DFT results

1. ZrCoNiSi<sub>2</sub> (zirconium cobalt nickel silicide) in No. 119, (100) surface plane, 7.4 Å film: LDA work function Φ 4.60 eV
2. rock-salt LaTe in No. 225, substitutional Y impurity at the La site (Y<sub>La</sub>), 1 in 16: PBE substitution energy 0.61 eV
3. MoSSe in No. 164, substitutional Br impurity at the S site (Br<sub>S</sub>), 1 in 8: LDA computed largest gap near E<sub>F</sub> 0.429 eV, computed energy of the lowest unoccupied state relative to the highest occupied state 0.000 eV; vs measured: MoSSe (P3m1): optical gap 1.68 eV (film, 1 layer, photoluminescence)
4. K2HN in R3m: PBE cell volume per atom 21.6 Å^3/atom
5. Al<sub>5</sub>P<sub>3</sub>N<sub>2</sub> in No. 160, (11-20) surface plane, 3.6 Å film: r2SCAN VBM depth below vacuum 5.79 eV
6. Al<sub>4</sub>In<sub>2</sub>NP<sub>5</sub> in No. 1: WC computed energy of the lowest unoccupied state relative to the highest occupied state 0.000 eV
7. Mg<sub>5</sub>In<sub>2</sub> intermetallic in No. 12: PBE density of states within about 0.4 eV of the Fermi energy 0.374 states/eV per atom
8. Cu3Al in Pmmn, neutral Cu-on-Al antisite, 32-atom cell, Al-rich: LDA (remark: doubtful: it includes the strain energy of another functional's geometry) formation energy 1.23 eV
9. VFeBr<sub>6</sub> (vanadium iron bromide) in No. 146, free-standing 2D crystal, 2 layers: LDA (remark: not the ground state) work function Φ 6.00 eV
10. HgSe (mercury selenide) in No. 154, substitutional Zn impurity at the Hg site (Zn<sub>Hg</sub>), 1 in 12: MACE-MPA-0 (machine-learned potential) substitution energy -0.73 eV
11. P, Sb on a lattice site (Sb<sub>P</sub>) in a sheet, 1 in 32: HSE06@PBE computed largest gap near E<sub>F</sub> 2.539 eV, computed energy of the lowest unoccupied state relative to the highest occupied state 2.539 eV
12. La2Si3N4O3 in P-421m, (100) surface, 11.7 Å film: r2SCAN electron affinity χ 1.87 eV
13. Li<sub>2</sub>H<sub>2</sub>SeO<sub>5</sub> in No. 4: PBEsol length of lattice vector a 5.624 Å, cell length b 4.941 Å, unit-cell edge length c 8.448 Å, β (conventional cell) 106.9 degrees; vs measured: a = 5.58, b = 5.028, c = 8.452 Å (diffraction, on the paper's own axes)
14. ferroelectric NbLiO<sub>3</sub>, (11-20) surface plane, 5.1 Å film: AM05 (remark: doubtful: it includes the strain energy of another functional's geometry) surface formation energy 0.94 J m⁻²
15. PdNi intermetallic in No. 166, substitutional Co impurity at the Ni site (Co<sub>Ni</sub>), 1 in 16: SCAN density of states within about 0.4 eV of the Fermi energy 0.499 states/eV per atom, DOS spin polarization near E<sub>F</sub> -32.21 %, total spin magnetic moment of the cell 19.15 μ_B, maximum atom-resolved spin moment 2.065 μ_B
16. SiS2-type BeCl<sub>2</sub>, substitutional Te impurity at the Cl site (Te<sub>Cl</sub>), 25% Te: r²SCAN+D3(BJ) length of lattice vector a 5.414 Å, cell length b 10.54 Å, unit-cell edge length c 5.347 Å, average bond length at the dopant site (2 nearest neighbors) 2.435 Å, ΔV<sub>atom</sub>/V<sub>atom</sub> 16.61 %